First-principles data

3C-gallium monophosphide(110) slab, 5.8 Å film / HSE06@PBE / theoretical band gap 1.0 eV; vs experimental value: bulk GaP (F-43m): band gap 2.26 eV (300 K)
ZrMoN2 in P-6m2 / PET-OMAD-S (machine-learned potential) / elastic constant C44 130.1 GPa / Poisson's ratio (Hill average) 0.315
AlTaO4 in C2/m, (110) surface, 10.9 Å film / HSE06@PBE / theoretical smallest direct gap 5.763 eV
lanthanum oxyselenide (La2O2Se) in P-3m1, neutral vacant La site (VLa), 30-atom cell / DFT (PBEsol) / mean outward shift of the defect site's first shell of neighbours 0.354 Å / largest shift of a host atom 0.383 Å
Ti2NbVGe8 in C222 / DFT (r2SCAN) / theoretical band gap 0.0 eV
Al in Fm-3m, neutral N interstitial, 36-atom cell / DFT (r2SCAN) / density of states within about 0.4 eV of the Fermi level 0.376 states/eV per atom
LaBiO2I2 in P4mm / PBE+D3(BJ) / elastic constant C13 17.14 GPa / elastic constant C33 27.05 GPa / elastic constant C44 14.00 GPa / Poisson's ratio (Hill average) 0.238
hexagonal niobium disilicide(0001) slab, 4.4 Å film / DFT (PBEsol) / mean distance to the nearest neighbour 2.564 Å / distance between the film's outermost nuclei 2.302 Å / shortest distance between two atoms 2.564 Å